Calculated properties

Compound & Symmetry & Functional & Result & expt. \\
\hline
Ga$_2$SSi & #122 & Boltzmann equation in r²SCAN & fractional contribution of intermode tunnelling to κ$_{ph}$ at T = 300 K from the phonon Boltzmann equation in r2SCAN 1.51 %; max/min LTC anisotropy at 300 K (DFT-r2SCAN + BTE) 1.04; smallest principal value of the lattice thermal conductivity tensor at 300 K from the Boltzmann transport equation with r²SCAN 12.86 W m⁻¹ K⁻¹; average phonon linewidth-to-frequency ratio at 300 K from the Boltzmann transport equation with r2SCAN 1.46 %; direction-averaged lattice contribution to the thermal conductivity at 300 K from Boltzmann transport theory at the r2SCAN level 13.04 W m⁻¹ K⁻¹; direction-averaged κ$_L$ (r2SCAN, 300 K, 20 nm grains) 2.73 W m⁻¹ K⁻¹ & - \\
Gd$_3$InO$_6$ & #148 & Boltzmann equation in r²SCAN & fractional contribution of intermode tunnelling to κ$_{ph}$ at T = 300 K from the phonon Boltzmann equation in r2SCAN 4.21 %; mean phonon Γ/ω (r2SCAN, 300 K) 1.7 % & - \\
CuPt-ordered Ga$_{0.5}$Al$_{0.5}$As & - & Boltzmann equation in r²SCAN & fractional contribution of intermode tunnelling to κ$_{ph}$ at T = 300 K from the phonon Boltzmann equation in r2SCAN 0.17 %; max/min LTC anisotropy at 300 K (DFT-r2SCAN + BTE) 1.18; smallest principal value of the lattice thermal conductivity tensor at 300 K from the Boltzmann transport equation with r²SCAN 39.27 W m⁻¹ K⁻¹; mean phonon Γ/ω (r2SCAN, 300 K) 0.3 %; direction-averaged lattice contribution to the thermal conductivity at 300 K from Boltzmann transport theory at the r2SCAN level 43.90 W m⁻¹ K⁻¹ & Ga0.5Al0.5As (alloy, F-43m): thermal conductivity = 11 W/(m K) (alloy) \\
AgP$_2$ & #14 & Boltzmann equation in r²SCAN & fractional contribution of intermode tunnelling to κ$_{ph}$ at T = 300 K from the phonon Boltzmann equation in r2SCAN 10.08 %; lattice thermal conductivity anisotropy κ$_{max}$/κ$_{min}$ at 300 K (r2SCAN) 1.66; lowest directional κ$_L$ at 300 K (r2SCAN) 0.95 W m⁻¹ K⁻¹; mean phonon Γ/ω (r2SCAN, 300 K) 3.2 %; direction-averaged lattice contribution to the thermal conductivity at 300 K from Boltzmann transport theory at the r2SCAN level 1.21 W m⁻¹ K⁻¹ & thermal conductivity = 1.2 W/(m K) (polycrystal, 295 K, less the electrons' part, lattice part of the measured thermal conductivity) \\
tetragonal LaO$_4$V & - & Boltzmann equation in r²SCAN & fractional contribution of intermode tunnelling to κ$_{ph}$ at T = 300 K from the phonon Boltzmann equation in r2SCAN 3.58 %; max/min LTC anisotropy at 300 K (DFT-r2SCAN + BTE) 1.41; smallest principal value of the lattice thermal conductivity tensor at 300 K from the Boltzmann transport equation with r²SCAN 7.09 W m⁻¹ K⁻¹; average phonon linewidth-to-frequency ratio at 300 K from the Boltzmann transport equation with r2SCAN 1.84 %; direction-averaged lattice contribution to the thermal conductivity at 300 K from Boltzmann transport theory at the r2SCAN level 8.05 W m⁻¹ K⁻¹ & - \\
BaGeTeO6 & P312 & Boltzmann equation in r²SCAN & fractional contribution of intermode tunnelling to κ$_{ph}$ at T = 300 K from the phonon Boltzmann equation in r2SCAN 2.17 %; max/min LTC anisotropy at 300 K (DFT-r2SCAN + BTE) 2.19; smallest principal value of the lattice thermal conductivity tensor at 300 K from the Boltzmann transport equation with r²SCAN 4.61 W m⁻¹ K⁻¹; average phonon linewidth-to-frequency ratio at 300 K from the Boltzmann transport equation with r2SCAN 1.11 %; direction-averaged lattice contribution to the thermal conductivity at 300 K from Boltzmann transport theory at the r2SCAN level 8.27 W m⁻¹ K⁻¹; direction-averaged κ$_L$ (r2SCAN, 300 K, 20 nm grains) 3.73 W m⁻¹ K⁻¹ & - \\
LaSc$_3$Te$_6$ & #11 & Boltzmann equation in r²SCAN & fractional contribution of intermode tunnelling to κ$_{ph}$ at T = 300 K from the phonon Boltzmann equation in r2SCAN 12.95 %; max/min LTC anisotropy at 300 K (DFT-r2SCAN + BTE) 2.37; lowest directional κ$_L$ at 300 K (r2SCAN) 0.96 W m⁻¹ K⁻¹; average phonon linewidth-to-frequency ratio at 300 K from the Boltzmann transport equation with r2SCAN 2.06 %; direction-averaged lattice contribution to the thermal conductivity at 300 K from Boltzmann transport theory at the r2SCAN level 1.55 W m⁻¹ K⁻¹ & - \\
LiPSn & #166 & Boltzmann equation in r²SCAN & fractional contribution of intermode tunnelling to κ$_{ph}$ at T = 300 K from the phonon Boltzmann equation in r2SCAN 3.56 %; mean fractional phonon linewidth ⟨Γ/ω⟩ at T = 300 K from vdW-corrected r²SCAN 2.6 % & - \\
CdGe$_2$MgP$_4$ & #82 & Boltzmann equation in r²SCAN & fractional contribution of intermode tunnelling to κ$_{ph}$ at T = 300 K from the phonon Boltzmann equation in r2SCAN 0.54 %; max/min LTC anisotropy at 300 K (DFT-r2SCAN + BTE) 1.05; smallest principal value of the lattice thermal conductivity tensor at 300 K from the Boltzmann transport equation with r²SCAN 13.06 W m⁻¹ K⁻¹; average phonon linewidth-to-frequency ratio at 300 K from the Boltzmann transport equation with r2SCAN 0.73 %; avg. lattice thermal conductivity (LTC) at 300 K with the r2SCAN meta-GGA 13.5 W m⁻¹ K⁻¹ & - \\
InLa$_3$O$_6$ & #36 & Boltzmann equation in r²SCAN & fractional contribution of intermode tunnelling to κ$_{ph}$ at T = 300 K from the phonon Boltzmann equation in r2SCAN 12.18 %; max/min LTC anisotropy at 300 K (DFT-r2SCAN + BTE) 1.47; lowest directional κ$_L$ at 300 K (r2SCAN) 2.64 W m⁻¹ K⁻¹; average phonon linewidth-to-frequency ratio at 300 K from the Boltzmann transport equation with r2SCAN 2.72 %; direction-averaged lattice contribution to the thermal conductivity at 300 K from Boltzmann transport theory at the r2SCAN level 3.17 W m⁻¹ K⁻¹ & - \\
F$_9$Li$_4$V$_2$ & #165 & Boltzmann equation in r²SCAN & fractional contribution of intermode tunnelling to κ$_{ph}$ at T = 300 K from the phonon Boltzmann equation in r2SCAN 23.19 %; average phonon linewidth-to-frequency ratio at 300 K from the Boltzmann transport equation with r2SCAN 4.09 % & - \\
As$_4$HgIn$_4$Se & #160 & Boltzmann equation in r²SCAN+rVV10 & fractional contribution of intermode tunnelling to κ$_{ph}$ at T = 300 K from the phonon Boltzmann equation in r2SCAN 3.50 %; average phonon linewidth-to-frequency ratio at 300 K from the Boltzmann transport equation with r2SCAN 2.69 % & - \\
CaCd$_2$Te$_3$ & #9 & Boltzmann equation in r²SCAN+rVV10 & fractional contribution of intermode tunnelling to κ$_{ph}$ at T = 300 K from the phonon Boltzmann equation in r2SCAN 13.44 %; max/min LTC anisotropy at 300 K (DFT-r2SCAN + BTE) 1.08; smallest principal value of the lattice thermal conductivity tensor at 300 K from the Boltzmann transport equation with r²SCAN 0.87 W m⁻¹ K⁻¹; average phonon linewidth-to-frequency ratio at 300 K from the Boltzmann transport equation with r2SCAN 3.01 %; direction-averaged lattice contribution to the thermal conductivity at 300 K from Boltzmann transport theory at the r2SCAN level 0.90 W m⁻¹ K⁻¹ & - \\
AlAsO$_3$ & #148 & Boltzmann equation in r²SCAN+rVV10 & fractional contribution of intermode tunnelling to κ$_{ph}$ at T = 300 K from the phonon Boltzmann equation in r2SCAN 0.95 %; mean fractional phonon linewidth ⟨Γ/ω⟩ at T = 300 K from vdW-corrected r²SCAN 0.9 %; direction-averaged lattice contribution to the thermal conductivity at 300 K from Boltzmann transport theory at the r2SCAN level 37.88 W m⁻¹ K⁻¹ & - \\
AgBa$_6$O$_2$ & #15 & Boltzmann equation in r²SCAN & fractional contribution of intermode tunnelling to κ$_{ph}$ at T = 300 K from the phonon Boltzmann equation in r2SCAN 22.18 %; mean phonon Γ/ω (r2SCAN, 300 K) 3.3 % & - \\
Cu2BeSiTe4 & I-42m & Boltzmann equation in r²SCAN & fractional contribution of intermode tunnelling to κ$_{ph}$ at T = 300 K from the phonon Boltzmann equation in r2SCAN 0.63 %; max/min LTC anisotropy at 300 K (DFT-r2SCAN + BTE) 1.28; smallest principal value of the lattice thermal conductivity tensor at 300 K from the Boltzmann transport equation with r²SCAN 11.26 W m⁻¹ K⁻¹; average phonon linewidth-to-frequency ratio at 300 K from the Boltzmann transport equation with r2SCAN 0.90 %; avg. lattice thermal conductivity (LTC) at 300 K with the r2SCAN meta-GGA 13.4 W m⁻¹ K⁻¹ & - \\
CuGaMgTe$_3$ & #8 & Boltzmann equation in r²SCAN+rVV10 & fractional contribution of intermode tunnelling to κ$_{ph}$ at T = 300 K from the phonon Boltzmann equation in r2SCAN 0.56 %; max/min LTC anisotropy at 300 K (DFT-r2SCAN + BTE) 1.31; smallest principal value of the lattice thermal conductivity tensor at 300 K from the Boltzmann transport equation with r²SCAN 6.73 W m⁻¹ K⁻¹; average phonon linewidth-to-frequency ratio at 300 K from the Boltzmann transport equation with r2SCAN 1.32 %; r²SCAN+rVV10 κ$_l$,avg at T = 300 K 7.57 W m⁻¹ K⁻¹ & - \\
Bi2TeS2 & R-3m & Boltzmann equation in r²SCAN+rVV10 & fractional contribution of intermode tunnelling to κ$_{ph}$ at T = 300 K from the phonon Boltzmann equation in r2SCAN 8.00 %; max/min LTC anisotropy at 300 K (DFT-r2SCAN + BTE) 3.26; smallest principal value of the lattice thermal conductivity tensor at 300 K from the Boltzmann transport equation with r²SCAN 0.73 W m⁻¹ K⁻¹; average phonon linewidth-to-frequency ratio at 300 K from the Boltzmann transport equation with r2SCAN 4.50 %; direction-averaged lattice contribution to the thermal conductivity at 300 K from Boltzmann transport theory at the r2SCAN level 1.83 W m⁻¹ K⁻¹ & - \\
Tl2Hg5Te8 & I-4m2 & Boltzmann equation in r²SCAN+rVV10 & fractional contribution of intermode tunnelling to κ$_{ph}$ at T = 300 K from the phonon Boltzmann equation in r2SCAN 19.49 %; average phonon linewidth-to-frequency ratio at 300 K from the Boltzmann transport equation with r2SCAN 5.70 % & - \\
chalcopyrite ZnSiAs2 & I-42d & Boltzmann equation in r²SCAN & fractional contribution of intermode tunnelling to κ$_{ph}$ at T = 300 K from the phonon Boltzmann equation in r2SCAN 0.71 %; max/min LTC anisotropy at 300 K (DFT-r2SCAN + BTE) 1.08; lowest directional κ$_L$ at 300 K (r2SCAN) 20.8 W m⁻¹ K⁻¹; average phonon linewidth-to-frequency ratio at 300 K from the Boltzmann transport equation with r2SCAN 0.46 %; direction-averaged lattice contribution to the thermal conductivity at 300 K from Boltzmann transport theory at the r2SCAN level 21.98 W m⁻¹ K⁻¹ & thermal conductivity = 0.14 W/(cm K) (300 K) \\
Ga2SbS4 & P4/nnc & Boltzmann equation in r²SCAN+rVV10 & fractional contribution of intermode tunnelling to κ$_{ph}$ at T = 300 K from the phonon Boltzmann equation in r2SCAN 7.40 %; max/min LTC anisotropy at 300 K (DFT-r2SCAN + BTE) 1.77; smallest principal value of the lattice thermal conductivity tensor at 300 K from the Boltzmann transport equation with r²SCAN 2.76 W m⁻¹ K⁻¹; average phonon linewidth-to-frequency ratio at 300 K from the Boltzmann transport equation with r2SCAN 2.02 %; direction-averaged lattice contribution to the thermal conductivity at 300 K from Boltzmann transport theory at the r2SCAN level 3.47 W m⁻¹ K⁻¹; direction-averaged lattice thermal conductivity κ$_L$ for 20 nm grains at 300 K from dispersion-corrected r2SCAN 1.34 W m⁻¹ K⁻¹ & - \\
CdMgTe$_4$Zn$_2$ & #121 & Boltzmann equation in r²SCAN & fractional contribution of intermode tunnelling to κ$_{ph}$ at T = 300 K from the phonon Boltzmann equation in r2SCAN 1.06 %; max/min LTC anisotropy at 300 K (DFT-r2SCAN + BTE) 1.07; smallest principal value of the lattice thermal conductivity tensor at 300 K from the Boltzmann transport equation with r²SCAN 6.18 W m⁻¹ K⁻¹; average phonon linewidth-to-frequency ratio at 300 K from the Boltzmann transport equation with r2SCAN 1.09 %; avg. lattice thermal conductivity (LTC) at 300 K with the r2SCAN meta-GGA 6.5 W m⁻¹ K⁻¹ & - \\
GeSc$_2$Te$_4$ & #12 & Boltzmann equation in r²SCAN+rVV10 & fractional contribution of intermode tunnelling to κ$_{ph}$ at T = 300 K from the phonon Boltzmann equation in r2SCAN 14.44 %; max/min LTC anisotropy at 300 K (DFT-r2SCAN + BTE) 1.30; smallest principal value of the lattice thermal conductivity tensor at 300 K from the Boltzmann transport equation with r²SCAN 1.05 W m⁻¹ K⁻¹; average phonon linewidth-to-frequency ratio at 300 K from the Boltzmann transport equation with r2SCAN 4.21 %; direction-averaged lattice contribution to the thermal conductivity at 300 K from Boltzmann transport theory at the r2SCAN level 1.17 W m⁻¹ K⁻¹ & - \\
BeGeP2 & I-42d & Boltzmann equation in r²SCAN+rVV10 & fractional contribution of intermode tunnelling to κ$_{ph}$ at T = 300 K from the phonon Boltzmann equation in r2SCAN 0.35 %; max/min LTC anisotropy at 300 K (DFT-r2SCAN + BTE) 1.04; smallest principal value of the lattice thermal conductivity tensor at 300 K from the Boltzmann transport equation with r²SCAN 65.93 W m⁻¹ K⁻¹; average phonon linewidth-to-frequency ratio at 300 K from the Boltzmann transport equation with r2SCAN 0.21 %; direction-averaged lattice contribution to the thermal conductivity at 300 K from Boltzmann transport theory at the r2SCAN level 66.90 W m⁻¹ K⁻¹ & - \\
Cu2SiO3 & Cmc21 & Boltzmann equation in r²SCAN & fractional contribution of intermode tunnelling to κ$_{ph}$ at T = 300 K from the phonon Boltzmann equation in r2SCAN 9.52 %; max/min LTC anisotropy at 300 K (DFT-r2SCAN + BTE) 1.67; smallest principal value of the lattice thermal conductivity tensor at 300 K from the Boltzmann transport equation with r²SCAN 2.83 W m⁻¹ K⁻¹; mean phonon Γ/ω (r2SCAN, 300 K) 2.8 %; avg. lattice thermal conductivity (LTC) at 300 K with the r2SCAN meta-GGA 3.72 W m⁻¹ K⁻¹ & - \\
Hf$_2$N$_4$Zr & #63 & Boltzmann equation in r²SCAN & fractional contribution of intermode tunnelling to κ$_{ph}$ at T = 300 K from the phonon Boltzmann equation in r2SCAN 3.86 %; max/min LTC anisotropy at 300 K (DFT-r2SCAN + BTE) 2.39; lowest directional κ$_L$ at 300 K (r2SCAN) 8.22 W m⁻¹ K⁻¹; average phonon linewidth-to-frequency ratio at 300 K from the Boltzmann transport equation with r2SCAN 1.66 %; direction-averaged lattice contribution to the thermal conductivity at 300 K from Boltzmann transport theory at the r2SCAN level 12.49 W m⁻¹ K⁻¹ & - \\
InNa$_4$O$_{24}$Sc$_3$Si$_8$ & #3 & Boltzmann equation in r²SCAN & fractional contribution of intermode tunnelling to κ$_{ph}$ at T = 300 K from the phonon Boltzmann equation in r2SCAN 19.36 %; max/min LTC anisotropy at 300 K (DFT-r2SCAN + BTE) 1.94; lowest directional κ$_L$ at 300 K (r2SCAN) 2.97 W m⁻¹ K⁻¹; average phonon linewidth-to-frequency ratio at 300 K from the Boltzmann transport equation with r2SCAN 2.08 %; direction-averaged lattice contribution to the thermal conductivity at 300 K from Boltzmann transport theory at the r2SCAN level 3.99 W m⁻¹ K⁻¹ & - \\
CdCu$_2$S$_4$Si & #31 & Boltzmann equation in r²SCAN & fractional contribution of intermode tunnelling to κ$_{ph}$ at T = 300 K from the phonon Boltzmann equation in r2SCAN 3.00 %; max/min LTC anisotropy at 300 K (DFT-r2SCAN + BTE) 1.29; smallest principal value of the lattice thermal conductivity tensor at 300 K from the Boltzmann transport equation with r²SCAN 3.36 W m⁻¹ K⁻¹; average phonon linewidth-to-frequency ratio at 300 K from the Boltzmann transport equation with r2SCAN 3.00 %; avg. lattice thermal conductivity (LTC) at 300 K with the r2SCAN meta-GGA 4.01 W m⁻¹ K⁻¹ & - \\
CdSiP2 & I-42d & Boltzmann equation in r²SCAN+rVV10 & fractional contribution of intermode tunnelling to κ$_{ph}$ at T = 300 K from the phonon Boltzmann equation in r2SCAN 0.73 %; max/min LTC anisotropy at 300 K (DFT-r2SCAN + BTE) 1.08; smallest principal value of the lattice thermal conductivity tensor at 300 K from the Boltzmann transport equation with r²SCAN 12.14 W m⁻¹ K⁻¹; average phonon linewidth-to-frequency ratio at 300 K from the Boltzmann transport equation with r2SCAN 0.82 %; r²SCAN+rVV10 κ$_l$,avg at T = 300 K 12.82 W m⁻¹ K⁻¹ & thermal conductivity = 13.6 W/(m K) (chalcopyrite, single crystal) \\
chalcopyrite As$_2$CdSi & - & Boltzmann equation in r²SCAN+rVV10 & fractional contribution of intermode tunnelling to κ$_{ph}$ at T = 300 K from the phonon Boltzmann equation in r2SCAN 2.00 %; max/min LTC anisotropy at 300 K (DFT-r2SCAN + BTE) 1.13; smallest principal value of the lattice thermal conductivity tensor at 300 K from the Boltzmann transport equation with r²SCAN 6.87 W m⁻¹ K⁻¹; average phonon linewidth-to-frequency ratio at 300 K from the Boltzmann transport equation with r2SCAN 1.00 %; direction-averaged lattice contribution to the thermal conductivity at 300 K from Boltzmann transport theory at the r2SCAN level 7.45 W m⁻¹ K⁻¹; direction-averaged lattice thermal conductivity κ$_L$ for 20 nm grains at 300 K from dispersion-corrected r2SCAN 1.708 W m⁻¹ K⁻¹ & - \\
Cs$_2$Mg$_3$P$_4$Sn & #8 & Boltzmann equation in r²SCAN+rVV10 & fractional contribution of intermode tunnelling to κ$_{ph}$ at T = 300 K from the phonon Boltzmann equation in r2SCAN 3.51 %; κ$_{lat}$ anisotropy (most conductive over least conductive direction) at T = 300 K in r2SCAN with a dispersion correction 2.18; minimum over directions of the lattice thermal conductivity (LTC) at 300 K using r²SCAN with a dispersion correction 1.66 W m⁻¹ K⁻¹; mean fractional phonon linewidth ⟨Γ/ω⟩ at T = 300 K from vdW-corrected r²SCAN 1.5 %; direction-averaged lattice contribution to the thermal conductivity at 300 K from Boltzmann transport theory at the r2SCAN level 2.49 W m⁻¹ K⁻¹ & - \\
Na$_4$O$_4$Pb & #2 & Boltzmann equation in r²SCAN & fractional contribution of intermode tunnelling to κ$_{ph}$ at T = 300 K from the phonon Boltzmann equation in r2SCAN 16.01 %; max/min LTC anisotropy at 300 K (DFT-r2SCAN + BTE) 1.27; lowest directional κ$_L$ at 300 K (r2SCAN) 2.19 W m⁻¹ K⁻¹; average phonon linewidth-to-frequency ratio at 300 K from the Boltzmann transport equation with r2SCAN 3.54 %; direction-averaged lattice contribution to the thermal conductivity at 300 K from Boltzmann transport theory at the r2SCAN level 2.43 W m⁻¹ K⁻¹ & - \\